{"formula": "monoclinic Ti3Co7", "sg": "C2/m, monoclinic", "case": "under 5 GPa", "xc": "PBEsol", "density of states within about 0.2 eV of the Fermi level [states/eV per atom]": 1.063}
{"formula": "tetragonal YTaN2O", "sg": "P4mm, tetragonal", "xc": "WC", "remark": "doubtful: it relaxed to a cell whose proportions differ from the given one's by over 8%", "formation energy [eV/atom]": -2.1}
{"formula": "gamma-titanium aluminide", "sg": "P4/mmm, tetragonal", "xc": "HSE06", "bulk modulus [GPa]": 122, "experiment": "TiAl (γ, P4/mmm): bulk modulus = 111 GPa"}
{"formula": "orthorhombic Pd5Si3", "sg": "Cmmm, orthorhombic", "xc": "PET-OMat-S (machine-learned potential)", "volume [Å³/atom]": 14}
{"formula": "Sc2InS", "sg": "R3m", "xc": "PBEsol", "density of states within about 0.2 eV of the Fermi level [states/eV per atom]": 0.547, "mean Fermi velocity [10⁵ m/s]": 3.599}
{"formula": "triclinic C4H5N3O2", "sg": "P1, triclinic", "xc": "HSE06+D3", "lattice constant a [Å]": 4.000, "lattice constant b [Å]": 5.689, "lattice constant c [Å]": 6.087, "density [g/cm³]": 1.577, "mean distance to the nearest neighbour [Å]": 1.169, "shortest distance from N to its first shell of neighbours [Å]": 1.227, "experiment": "a = 3.898, b = 5.723, c = 6.267 Å (single crystal, 104.8 K, single-crystal X-ray diffraction, on the paper's own axes)"}
{"formula": "tetragonal Fe3Al (triiron aluminide)", "sg": "I4/mmm, tetragonal", "case": "magnetic ordering: ferromagnetic", "xc": "LDA (VWN)", "magnetic moment [μB/atom]": 1.4, "experiment": "Fe3Al (Fm-3m): saturation moment per atom = 1.3 μB"}
{"formula": "inverse Heusler Ti2FeGa", "sg": "F-43m", "xc": "AM05", "theoretical band gap [eV]": 0.0}